DFT results

With HSE06@PBE, we obtain for GeSi7C8 in P3m1 (+2.25% shear strain between [1-100] and [0001]) a calculated min. direct gap of 4.329 eV.
Calculations on orthorhombic CdVO3 in Cmmm, no. 65 with revTPSS yield a net magnetization of 0.20 μB/atom. As measured, CdVO3 (Pnma) has a net moment of 0.2 μB/atom (roughly, at 2 K, by SQUID magnetometry, on a polycrystal).
Calculations on trigonal InGaSSe in P-3m1, no. 164 (+3.6% biaxial strain in the (0001) plane, other dimensions held) with HSE06@PBE yield a calculated min. direct gap of 0.815 eV.
With DFT (PBEsol), we obtain for tetragonal Cd6S5Se in P-4m2, no. 115 a Debye temperature from elastic constants of 211.9 K.
Calculations on trigonal ScBN2 in P3m1, no. 156 (on the lattice of AlBN2) with DFT (PBEsol) yield an average electron effective mass of 1.90 m₀.
Calculations on β-Si3N4 in P63/m, no. 176 (started as P63) with GFN1-xTB (tight binding) yield a calculated bandgap energy of 4.86 eV. When Si3N4 (amorphous) is measured, the band gap is 5.0 eV (stoichiometric).
With DFT (PBEsol), we obtain for trigonal CdHgS2 in P3m1, no. 156 (-2% uniaxial strain along [11-20]) a V/N of 25.0 Å^3/atom.
With rev-vdW-DF2, we obtain for orthorhombic MoAg in Pmma, no. 51 a density of states N(E) averaged over approximately E_F ± 0.2 eV of 0.831 states/eV per atom and a Fermi-surface average of v_F of 3.867 10⁵ m/s.
With HSE06@PBE, we obtain for a nanosheet of PbBrI (remark: doubtful) an E_vac − E_VBM of 7.21 eV.
With Stillinger-Weber (force field), we obtain for Hg2SSe in P3m1 (-1% biaxial strain in the (0001) plane) a V/N of 26.3 Å^3/atom.
With DFT (PBEsol), we obtain for K2TaVO6 in Amm2 (-2.25% biaxial strain in the (001) plane, other dimensions held) an average electron effective mass of 0.68 m₀.
With DFT (PBE), we obtain for Sr2PdO3 in Immm (+2.4% biaxial strain in the (001) plane) (remark: doubtful: the gap is so narrow that the bands may be crossed or inverted) a calculated bandgap energy of 0.12 eV.
With PET-OMat-S (machine-learned potential), we obtain for wurtzite CuCl in P63mc (+2% biaxial strain in the (0001) plane) an E(ε) − E(0) of 3.088 meV atom⁻¹ and a mean in-plane normal stress in the tension-positive convention of 1.359 GPa.
With PET-MAD-S 1.6 (machine-learned potential), we obtain for monoclinic Nb4AsP3 in Cm, no. 8 (+1.6% biaxial strain in the (100) plane) an E(ε) − E(0) of 8.039 meV atom⁻¹ and a mean in-plane normal stress in the tension-positive convention of 4.818 GPa.
Calculations on monoclinic SnSi2O6 in C2, no. 5 (+2.4% biaxial strain in the (100) plane, other dimensions held) with DFT (PBEsol) yield an average electron effective mass of 0.59 m₀.
With DFT (PBEsol), we obtain for galena (PbS) in Fm-3m a G_VRH of 33.21 GPa, a modulus of elasticity (Hill average) of 84.11 GPa, a c11 of 148.9 GPa, a c12 of 15.55 GPa and a c44 of 19.98 GPa. In experiments on it, the shear modulus is 31.9 GPa (galena, 298 K, Voigt-Reuss-Hill average), the Young's modulus is 71.5 GPa (galena), the C11 is 127 GPa (rock salt, 300 K), the C12 is 29.8 GPa (300 K) and the C44 is 25 GPa (single crystal).